Calculated properties

CdMnS2 [Cm], -1% biaxial strain in the (100) plane | HSE | maximum site-projected spin moment: 4.400 μ_B
HfZrVTe6 [R3, #146] | HSE06+D3(BJ) | maximum site-projected spin moment: 1.928 μ_B
BaFe2As4O14 [C2/c, #15] | DD-r2SCANH (remark: not the ground state) | maximum site-projected spin moment: 4.341 μ_B
CaInNiO4 [P212121, #19] | PBE+U | maximum site-projected spin moment: 2.020 μ_B
MnF2 (manganous fluoride) [P4/nbm, #125] | B3LYP | maximum site-projected spin moment: 4.642 μ_B [experiment: MnF2 (rutile, P42/mnm): ordered moment = 5 μB (for Mn)]
Tm2PdPtSb2 [P-4m2, #115] | HSE | maximum site-projected spin moment: 2.007 μ_B
Cr4ZrSe8 [P-3m1, #164], +2.25% (0001) biaxial strain, out-of-plane dimension fixed | HSE | maximum site-projected spin moment: 3.187 μ_B
LaCrCl2F4 [I4/mmm, #139] | GGA-PBEsol | maximum site-projected spin moment: 2.782 μ_B | magnetocrystalline anisotropy per atom (positive favours an easy axis over an easy plane): 0.006 meV/atom | E_MCA/V (easy axis positive): 0.039 MJ/m³ | orbital moment m_orb of the most strongly magnetic element: -0.044 μ_B
Lu2TiNbO7 [Cmcm, #63] | GGA-PBEsol | maximum site-projected spin moment: 0.912 μ_B
Mg2MnIBr5 [Cm, #8], spins antiparallel between neighbouring (010) planes | PBEsol0 | maximum site-projected spin moment: 4.549 μ_B
Sr3CoN3 [Cmcm, #63] | GGA-PBEsol | maximum site-projected spin moment: 1.166 μ_B
VOF2 (vanadium(IV) oxyfluoride) [Imm2, #44], 90° spin spiral | HSE06+D3(BJ) | maximum site-projected spin moment: 1.098 μ_B | energy relative to the ferromagnetically initialized solution: -0.206 meV per V atom
RbMnVF6 [P312, #149], with the lattice vectors of KMnVF6 | HSE | maximum site-projected spin moment: 4.637 μ_B
FePd4Au [Pmmm, #47], AFM ↑↑↓↓ | r²SCAN | maximum site-projected spin moment: 3.543 μ_B | energy relative to the FM-initialized state: 80.34 meV per Fe atom
FeIr2 [C2/m, #12], ↑↑↓ spin order | DFT-LDA | maximum site-projected spin moment: 1.419 μ_B
TlCrF6 [R-3, #148], (0001) plane strained biaxially by +1.5% | DFT-LDA | maximum site-projected spin moment: 2.343 μ_B | magnetocrystalline anisotropy per atom (positive favours an easy axis over an easy plane): -0.004 meV/atom | E_MCA/V (easy axis positive): -0.051 MJ/m³ | orbital moment m_orb of the most strongly magnetic element: -0.046 μ_B | strain energy E_s: 0.756 meV/atom | direction-averaged in-plane stress σ_ip (positive for tension): 0.607 GPa
GdTiO3 [P63/mmc] | HSE | maximum site-projected spin moment: 6.834 μ_B
BaNi2HfO6 [R-3c, #167] | r²SCAN | maximum site-projected spin moment: 1.010 μ_B
Gd3Ga5O12 (GGG) [Ia-3d, #230] | PBEsol+SOC | maximum site-projected spin moment: 6.743 μ_B | highest atom-resolved orbital moment m_L in absolute value: 0.016 μ_B
CsMnCl3 [Pm-3m], +3% biaxial strain in the (001) plane | LDA+U | maximum site-projected spin moment: 4.524 μ_B
ferrotapiolite (ferrous tantalate) | PBEsol+U | maximum site-projected spin moment: 3.665 μ_B [experiment: ordered moment = 4.08 μB (for Fe)]
VCoSb [F-43m], spins tetrahedral | rVV10 | maximum site-projected spin moment: 1.001 μ_B | energy relative to the ferromagnetically initialized solution: 42.92 meV per V atom
VAu2 [Cmcm], +2.4% biaxial strain in the (010) plane | HSE (remark: doubtful: the result may have an error that comes from the set-up or the analysis) | maximum site-projected spin moment: 2.534 μ_B
Ca3CoO [Pm-3m, #221], ↑↑↓ spin order | GGA-PBEsol | maximum site-projected spin moment: 1.333 μ_B | total energy relative to the calculation initialised with parallel magnetic moments: 39.32 meV per Co atom | electronic density of states near the Fermi level (within about 0.4 eV): 1.102 states/eV per atom | spin polarization around the Fermi energy: -11.53 %
NiTe2O6F2 [P-3] | HSE | maximum site-projected spin moment: 1.688 μ_B
LiCrS2 [C2/m], at 1.5 GPa | HSEsol | maximum site-projected spin moment: 2.960 μ_B [experiment: LiCrS2 (P-3m1) at ambient pressure: ordered moment = 2.26 μB (powder, for Cr, neutron diffraction)]
rokühnite (H4FeO2Cl2), uniaxial strain ε = -1.5% along [001] | r²SCAN (remark: doubtful: the run may have ended in a false, metastable or unconverged electronic or spin state) | maximum site-projected spin moment: 3.653 μ_B | strain energy E_s: 16.90 meV/atom | uniaxial normal stress (compression negative): 0.480 GPa
beta-Mn2V2O7 [C2/m], -2.4% biaxial strain in the (001) plane | GAM | maximum site-projected spin moment: 4.496 μ_B [experiment: unstrained Mn2V2O7 (alpha, triclinic, P-1): ordered moment = 5.19 μB (single crystal, for Mn, 4 K, single-crystal neutron diffraction refinement)]
YbRuO3 [Pnma, #62] | HSE | maximum site-projected spin moment: 0.976 μ_B
LaNi2S4 [I41/a, #88], moments aligned ferromagnetically | HSE | maximum site-projected spin moment: 0.547 μ_B
LaRu2FeO6 [R3, #146], (0001) plane strained biaxially by +2.4% | HSE | maximum site-projected spin moment: 4.089 μ_B
NiO (nickelous oxide) [I4/mmm, #139], ↑↑↓ spin order | HSEsol | maximum site-projected spin moment: 1.679 μ_B [experiment: NiO (Fm-3m): ordered moment = 1.77 μB (for Ni)]